Formula, Symmetry, experiment, Method, Remark, Result
ErYAl2O6, Pmc21, -, HSE06, 4f levels left out, calculated Eg (direct) 7.58 eV; calculated E_gap with SO coupling 7.49 eV
AgZn2InS4, I-42m, Ag0.5In0.5ZnS2 (alloy): optical gap = 1.95 eV (solid solution of ZnS and AgInS2), HSE06, -, calculated Eg (direct) 2.18 eV; calculated E_gap with SO coupling 2.17 eV; density 4.50 g/cm^3; ΔE vs. competing phases 17 meV per atom
La3GaSe6, Cmc21, -, HSE06, -, calculated Eg (direct) 2.52 eV
CaLa2Se4, I-42d, -, r2SCAN+rVV10, -, calculated Eg (direct) 2.19 eV
MgB2C2, Pnnm, -, HSE06, -, calculated Eg (direct) 2.62 eV
RbCuHfSe3, P2_1/m, "RbCuHfSe3 (Cmcm): band gap = 1.2 eV (powder, diffuse reflectance)", HSE06, -, calculated Eg (direct) 1.26 eV; density 5.88 g/cm^3; ΔE vs. competing phases -59 meV per atom
Mg2Te3O8, C2/c, -, HSE06, -, calculated Eg (direct) 4.86 eV
Sr2Cu3O5, Cmmm, -, r2SCAN+U, -, calculated Eg (direct) 1.59 eV; calculated E_gap with SO coupling 1.19 eV
CaPbTe2, R-3m, -, HSE06, -, calculated Eg (direct) 2.04 eV
orthorhombic yttrium orthoaluminate, -, density = 5.35 g/cm³ (orthorhombic perovskite), PBE0, -, calculated Eg (direct) 8.22 eV; calculated E_gap with SO coupling 8.18 eV; density 5.37 g/cm^3; ΔE vs. competing phases 6 meV per atom
Li2O, Fm-3m, -, HSE06, -, calculated Eg (direct) 7.16 eV
lutetium pyrosilicate, P4_32_12, "Lu2Si2O7 (C2/m): optical gap = 7.15 eV (10 K, exciton peak in synchrotron VUV luminescence excitation)", HSE06, -, calculated Eg (direct) 7.14 eV
K2HfTe3, C2/m, -, HSE06, -, calculated Eg (direct) 2.11 eV
MgGe2O5, Pbam, -, HSE06, -, calculated Eg (direct) 4.86 eV; calculated E_gap with SO coupling 4.86 eV; density 5.15 g/cm^3; ΔE vs. competing phases 65 meV per atom
CdBeSe2, I-42d, -, HSE06, -, calculated Eg (direct) 2.77 eV
PtIn6Ge2O9, Fm-3m, -, HSE06, -, calculated Eg (direct) 2.71 eV
Pb2PtO6, P4_2/mnm, -, HSE06, -, calculated Eg (direct) 1.08 eV
Hg2ZnSe3, Cc, -, HSE06, -, calculated Eg (direct) 0.57 eV; calculated E_gap with SO coupling 0.46 eV
Y2ZrO5, Pnma, -, HSE06, -, calculated Eg (direct) 4.61 eV
Sr3GeO5, I4cm, -, HSE06, -, calculated Eg (direct) 4.45 eV; calculated E_gap with SO coupling 4.45 eV
Mg3ZnO4, Pmn2_1, -, r2SCAN, -, calculated Eg (direct) 3.44 eV
sodium trihydrogen selenite, P2_1/c, "optical gap = 4.95 eV (α, single crystal, 293 K, optical absorption edge)", HSE06, -, calculated Eg (direct) 5.76 eV
Cd3BeS4, I-42m, -, HSE06, -, calculated Eg (direct) 2.75 eV
B1 aluminum nitride, -, "AlN (F-43m): smallest direct gap = 5.93 eV (film, spectroscopic ellipsometry); AlN (wurtzite, P63mc): density = 3.26 g/cm³ (300 K)", HSE06, -, calculated Eg (direct) 7.35 eV; density 4.16 g/cm^3; ΔE vs. competing phases 145 meV per atom
MgTeO4, P2/c, -, HSE06, -, calculated Eg (direct) 3.91 eV; calculated E_gap with SO coupling 3.80 eV; density 5.44 g/cm^3; ΔE vs. competing phases -50 meV per atom
2H β-gallium selenide, -, "smallest direct gap = 1.97 eV (powder, diffuse reflectance)", HSE06, -, calculated Eg (direct) 1.88 eV
Ag2In2TeSe3, C2, -, HSE06, -, calculated Eg (direct) 0.92 eV
LaYO2(O2), Cm, -, r2SCAN0, -, calculated Eg (direct) 6.62 eV; density 5.78 g/cm^3; ΔE vs. competing phases 37 meV per atom
ZnSc2Se4, Fd-3m, "band gap = 1.35 eV (powder, diffuse reflectance)", HSE06, -, calculated Eg (direct) 0.99 eV
CaCdO2, P4/mmm, "Cd0.5Ca0.5O (alloy, Fm-3m): optical gap = 2.83 eV", r2SCAN0, -, calculated Eg (direct) 4.02 eV; density 5.83 g/cm^3; ΔE vs. competing phases 1 meV per atom
silver nitrate, R3c, -, HSE06, -, calculated Eg (direct) 3.74 eV
ZnScGaO4, P2/m, -, r2SCAN, -, calculated Eg (direct) 3.16 eV